Volume: calculated and measured

C10H8BrN3O2 (P-1). Calculations give 10.25 Å³/atom with r2SCAN+rVV10. Experiment gives 10.80 Å³/atom (100 K, diffraction).

C6H4Ag2N4 (P21/c). Calculations give 10.83 Å³/atom with r2SCAN+rVV10. Measurements give 11.56 Å³/atom (298 K, diffraction).

hexagonal ReB2 (P63/mmc). Calculations give 8.86 Å³/atom with HSEsol, 8.97 Å³/atom with DFT-HSE06, 8.991 Å³/atom with DFT-PBEsol, 8.96 Å³/atom with PBE0, 9.163 Å³/atom with DFT-PBE, 9.076 Å³/atom with DFT-r2SCAN, 8.806 Å³/atom with DFT (LDA) and 9.13 Å³/atom with optB86b-vdW. In the lab it is 9.08 Å³/atom (diffraction).

vacancy-ordered double perovskite Rb2WCl6 (Fm-3m). Calculations give 23.97 Å³/atom with DFT (LDA), 29.4 Å³/atom with DFT-PBE, 26.3 Å³/atom with vdW-DF-cx, 26.05 Å³/atom with TM, 26.49 Å³/atom with DFT-PBEsol, 27.75 Å³/atom with r2SCAN+SOC, 27.03 Å³/atom with PET-MAD-S 1.6 (machine-learned potential) and 27.39 Å³/atom with DFT-r2SCAN. In the lab it is 27.42 Å³/atom (293 K, diffraction).